compound	symmetry	case	experiment	theory	remark	result
SrGe<sub>2</sub>	P-3m1	-	volume 25.11 Å³/atom (diffraction)	PBE+D3	-	volume 24.9 Å3/atom
La<sub>3</sub>LuSe<sub>6</sub>	Pnnm	on the r2SCAN+rVV10 structure	band gap 1.26 eV (powder, diffuse reflectance)	r2SCAN0	-	calculated smallest direct gap 1.90 eV
CoB	Pnma	-	a = 5.25, b = 3.042, c = 3.956 Å (powder X-ray diffraction, on the paper's own axes)	r2SCAN0	-	lattice constant a 5.123 Å; unit-cell parameter b 3.091 Å; length of lattice vector c 3.899 Å
cubic ZrW<sub>2</sub>O<sub>8</sub>	P2<sub>1</sub>3	-	C44 26.2 GPa (alpha, cubic, single crystal, 300 K, pulse-echo ultrasound)	RPBE	-	elastic stiffness coefficient c<sub>33</sub> 121 GPa; elastic stiffness coefficient c<sub>44</sub> 28.0 GPa; elastic stiffness coefficient c<sub>66</sub> 28.0 GPa
L12 YPd<sub>3</sub>	Pm-3m	-	-	HSEsol	-	net magnetic moment μ 0.00 Bohr magnetons per atom
Cs<sub>2</sub>ZnGe<sub>3</sub>Te<sub>8</sub>	P2<sub>1</sub>2<sub>1</sub>2<sub>1</sub>	on the r2SCAN+rVV10 structure	band gap 1.07 eV (orthorhombic)	G0W0@r2SCAN, plus r2SCAN's shift by spin-orbit coupling	-	calculated band gap 1.33 eV
double perovskite Cs<sub>2</sub>NaFeCl<sub>6</sub>	-	-	highest zone-centre phonon 299.7 cm⁻¹ (single crystal, 110 K, polarised Raman scattering)	PBEsol, harmonic, on the crystal relaxed again in that	without LO-TO splitting	maximum zone-center phonon frequency (no LO-TO splitting) 285 cm^-1
Heusler Pd2HfAl	Fm-3m	-	-	HSE06	-	volume 16.3 Å3/atom
EuF<sub>2</sub>	Fm-3m	-	C44 29.9 GPa (fluorite, single crystal, 300 K, ultrasonic)	vdW-DF3-opt2	-	elastic stiffness coefficient c<sub>33</sub> 117 GPa; elastic stiffness coefficient c<sub>44</sub> 29.6 GPa; elastic stiffness coefficient c<sub>66</sub> 29.6 GPa
LiN<sub>3</sub>	C2/m	-	a = 5.627, b = 3.319, c = 4.979 Å (on the paper's own axes)	vdW-DF-cx	-	lattice constant a 5.554 Å; unit-cell parameter b 3.303 Å; length of lattice vector c 4.880 Å; β angle 104.92 degrees
tetragonal rutile SnO<sub>2</sub>	-	-	band gap 3.5 eV (approximate)	LDA	-	calculated smallest direct gap 1.16 eV
cristobalite-like BPO<sub>4</sub>	-	-	-	PBEsol	-	enthalpy of formation -2.39 eV atom⁻¹